Simulation summary

arsenopyrite-type RuAsS | GGA-PBEsol | calculated smallest direct gap: 1.309 eV
LiBaAs (P-6m2) | r²SCAN (remark: doubtful; without LO-TO splitting) | highest zone-center phonon: 338 cm⁻¹
ScTeCl, 2D form | HSE06 | electron affinity: 4.57 eV
InSc₂N₃ (P3̄m1, No. 164) | GLLB-SC | hole mass (harmonic mean over directions): 0.508 m_e
Mg₂AsBr (R3m, No. 160), under 6 GPa pressure | PET-OMat-S (machine-learned potential) (remark: without LO-TO splitting) | highest zone-center phonon: 360 cm⁻¹
InGa3AlSb5 (R3m), +2% biaxial strain in the (0001) plane, other dimensions held | GGA-PBE | mean distance to the nearest neighbour: 2.731 Å | shortest distance from Ga to its first shell of neighbours: 2.708 Å | longest distance from Ga to its first shell of neighbours: 2.762 Å
ZnCdS₂ (P4̄m2, No. 115), (110) biaxial strain, ε = -0.5% | PBE+D3 | calculated smallest direct gap: 1.466 eV
SnGeS₂ (Pm, No. 6) | rVV10 | volume: 23.7 Å³ per atom
MoTe₂ (P2₁/m, No. 11), (001) biaxial strain, ε = +1.5% | PBE+D3(BJ) | lattice constant a: 6.432 Å | lattice constant b: 3.521 Å | lattice constant c: 13.08 Å | density: 7.895 g/cm³ | mean distance to the nearest neighbour: 2.732 Å | shortest distance from Mo to its first shell of neighbours: 2.699 Å; vs measured: MoTe2 (1T' monoclinic, P21/m): a = 6.328, b = 3.475, c = 13.861 Å (single crystal, synchrotron XRD, on the paper's own axes); unstrained MoTe2 (β, monoclinic, P21/m): density 7.67 g/cm³
Al₂NP (R3m, No. 160) | PBE+D3 | lowest optical phonon at the zone centre (negative if imaginary): 151.7 cm⁻¹
Ti4Co7Ge6 (Im-3m), at 6 GPa | r²SCAN | volume: 12.5 Å³ per atom
Ge₂Y₂Te₅ (P3̄m1, No. 164), (0001) biaxial strain, ε = +0.75% | rVV10 | energy relative to the unstrained cell: 0.788 meV/atom | mean in-plane stress, positive in tension: 0.522 GPa
ZrHfO₄ (P4̄m2, No. 115), sheared by +1.5% between the [001] and [110] axes | GGA-PBEsol | energy relative to the unstrained cell: 0.239 meV/atom | shear stress: 0.447 GPa
Cu₄PtCo₂ (R3m, No. 160) | EAM (force field) | lowest optical phonon at the zone centre (negative if imaginary): 39.17 cm⁻¹
PbSnSTe (R3m, No. 160), under 6 GPa pressure | rev-vdW-DF2 (remark: doubtful) | shortest distance from Pb to its first shell of neighbours: 2.908 Å
ZrRbBr₃ (P6₃/mmc, No. 194) | GGA-PBEsol | lowest optical phonon at the zone centre (negative if imaginary): -27.05 cm⁻¹